MACE-MPA-0 (machine-learned potential) run on Ir2CuZn in P4mm, -1.5% uniaxial strain along [100] (remark: without LO-TO splitting) finished: highest phonon wavenumber at q = 0 (without LO–TO splitting) = 202 cm-1
r²SCAN run on rhombohedral Zn3MgSi2S8 in R-3m finished: volume = 18.1 Å³/atom
HSE06 run on orthorhombic Pt2Nb in Immm finished: volume = 15.6 Å³/atom [experiment: volume = 15.60 Å³/atom (diffraction)]
r2SCAN+SOC run on MoNiAl2 in P4/mmm finished: density of states within about 0.2 eV of the Fermi energy = 0.393 states/eV per atom
PET-OMAD-S (machine-learned potential) run on trigonal Zn2CdS3 in P3m1, biaxially strained by +1.6% in the (11-20) plane finished: strain energy per atom = 4.166 meV atom⁻¹, avg. in-plane stress (+ = tension) = 1.964 GPa
rSCAN run on tetragonal RhZrHf2 in P4/mmm finished: enthalpy of formation = -0.48 eV atom⁻¹
HSE06 run on cubic OsLaNaH6 in F-43m finished: bulk modulus K = 65 GPa
SCAN run on TaCuGaAl in Pmmm (remark: doubtful: it includes the strain energy of another functional's geometry) finished: enthalpy of formation = -0.28 eV atom⁻¹
r²SCAN run on tetragonal Ru3WTa4 in P4/mmm finished: volume = 16.0 Å³/atom
r2SCAN+D3(BJ) run on trigonal Ga2Ca2S5 in P-3m1 finished: volume = 22.4 Å³/atom
HSE06 run on tetragonal In3Al3Co4Mn2 in I4/mmm finished: computed bandgap = 0.00 eV
PET-OMat-S (machine-learned potential) run on zinc-blende ZnS, biaxially strained by -0.5% in the (111) plane finished: strain energy per atom = 0.473 meV atom⁻¹, avg. in-plane stress (+ = tension) = -0.755 GPa
optB88-vdW run on tetragonal W4Ta in I4/m finished: enthalpy of formation = -0.08 eV atom⁻¹
r²SCAN run on HfTiSi2S8 in I-4m2, -0.75% uniaxial strain along [100] (remark: without LO-TO splitting) finished: highest phonon wavenumber at q = 0 (without LO–TO splitting) = 605 cm-1
HSE06 run on TiMoSi4 in F222 finished: computed bandgap = 0.00 eV
HSE06 run on hexagonal In3ScO6 in P-6m2 finished: volume = 13.1 Å³/atom
PBEsol run on In2ICl in C2/m finished: volume = 37.0 Å³/atom
EAM (force field) run on tetragonal Ni2Co in I4/mmm, biaxially strained by +1% in the (001) plane finished: lowest zone-center optical phonon frequency (negative if imaginary) = 154.1 cm-1
MS0 run on CaPdAlSi2 in I-4m2, +3.6% biaxial strain in the (100) plane finished: density of states within about 0.2 eV of the Fermi energy = 0.209 states/eV per atom, strain energy per atom = 28.23 meV atom⁻¹, avg. in-plane stress (+ = tension) = 6.790 GPa
HSE06 run on tetragonal Ru3TaGe2 in P4/mmm (remark: without LO-TO splitting) finished: highest phonon wavenumber at q = 0 (without LO–TO splitting) = 246 cm-1
TPSS run on tetragonal AlCuNiPd in I-4m2 finished: density of states within about 0.2 eV of the Fermi energy = 0.279 states/eV per atom, mean Fermi speed = 8.228 10⁵ m/s
MACE-MPA-0 (machine-learned potential) run on rhombohedral RhAuS2 in R-3m finished: enthalpy of formation = -0.35 eV atom⁻¹
PBEsol run on trigonal CdCaO2 in P3121 finished: bulk modulus K = 93 GPa
MACE-MPA-0 (machine-learned potential) run on ScLiO2 in P63/mmc finished: enthalpy of formation = -2.98 eV atom⁻¹
PBEsol run on chalcopyrite CuGaSe2 in I-42d, +1.6% uniaxial strain along [100] finished: lowest zone-center optical phonon frequency (negative if imaginary) = 62.89 cm-1
PBEsol run on rhombohedral strontium zinc oxide in R-3m, biaxially strained by +1% in the (10-10) plane finished: volume = 18.6 Å³/atom [experiment: unstrained SrZnO2 (Pnma): volume = 13.90 Å³/atom (diffraction)]
LDA run on full-Heusler Pd2MgSb finished: density of states within about 0.2 eV of the Fermi energy = 0.313 states/eV per atom, mean Fermi speed = 8.135 10⁵ m/s
HSEsol+SOC run on tetragonal AlHfSc in P4/nmm, at the lattice parameters of ScHfSn finished: computed bandgap = 0.00 eV
PBEsol run on Ag2CdSnSe2Te2 in Fmm2 finished: lowest zone-center optical phonon frequency (negative if imaginary) = 24.74 cm-1, κl,avg (300 K) = 1.134 W m⁻¹ K⁻¹, average κL at 300 K (isotopically pure) = 1.137 W m⁻¹ K⁻¹
r2SCAN0 run on orthorhombic ordered Mg0.5Zn0.5O in Cmmm finished: computed smallest direct gap = 4.813 eV [experiment: Mg0.5Zn0.5O (alloy, P63mc): band gap = 4.5 eV (film)]
PET-MAD-S 1.6 (machine-learned potential) run on orthorhombic yttrium monosilicide in Cmcm, at the lattice parameters of LuSi finished: lowest zone-center optical phonon frequency (negative if imaginary) = 160.7 cm-1
r2SCAN-L run on tetragonal AuNi2W in P4/mmm, at the lattice parameters of WNi2Cu finished: computed bandgap = 0.00 eV